When MoN₂W (space group Pmm2) is calculated with MACE-MPA-0 (machine-learned potential) (remark: without LO-TO splitting), the top optical phonon is 631 cm-1.
When CdMg₃Se₆Zn₂ (space group P31m) is calculated with MACE-MPA-0 (machine-learned potential) (remark: without LO-TO splitting), the top optical phonon is 266 cm-1.
When Ge₇Si₅Sn₂ (space group Imm2) (Imm2 order with 29% unlike pairs) is calculated with PET-OMAD-S (machine-learned potential) (remark: without LO-TO splitting), the top optical phonon is 388 cm-1.
We ran PET-OMat-S (machine-learned potential) on 2H-SiC (space group P63mc) (remark: without LO-TO splitting) and found that its top optical phonon is 806 cm-1. Experimentally, SiC (3-layer polytype, F-43m) has a highest zone-centre phonon of 795 cm⁻¹ (Raman).
When Mn2NiAuAs2 (space group R3m) is calculated with PET-OMat-S (machine-learned potential) (remark: without LO-TO splitting), the top optical phonon is 251 cm-1.
We ran PET-MAD-S 1.6+D3(BJ) (machine-learned potential) on 3R-GaSe (+2% biaxial strain in the (0001) plane) (remark: without LO-TO splitting) and found that its top optical phonon is 298 cm-1. When unstrained GaSe (γ, R3m) is measured, the highest zone-centre phonon is 307.4 cm⁻¹ (single crystal, 298 K, A1 mode, Raman scattering).
When Cs2TeI6 (space group Fm-3m) (+3.6% shear strain between [110] and [001]) is calculated with PBEsol (remark: without LO-TO splitting), the top optical phonon is 164 cm-1.
We ran EAM (force field) on AlFe₂Mo (space group Fm3̄m) (remark: without LO-TO splitting) and found that its top optical phonon is 277 cm-1.
When AlGa₅N₆ (space group R3) is calculated with GFN1-xTB (tight binding) (remark: without LO-TO splitting), the top optical phonon is 500 cm-1.
We ran PBEsol on rock-salt InN (space group Fm3̄m) (remark: without LO-TO splitting) and found that its top optical phonon is 277 cm-1. Experiment gives InN (F-43m) a highest zone-centre phonon of 457 cm⁻¹ (film, Raman scattering).
When cubic Rb₂Se (+0.8% biaxial strain in the (110) plane) is calculated with r2SCAN+D3(BJ)-ATM (remark: without LO-TO splitting), the top optical phonon is 104 cm-1.
We ran PET-MAD-S 1.6 (machine-learned potential) on AgAlW2O8 (space group C2/c) (remark: without LO-TO splitting) and found that its top optical phonon is 879 cm-1.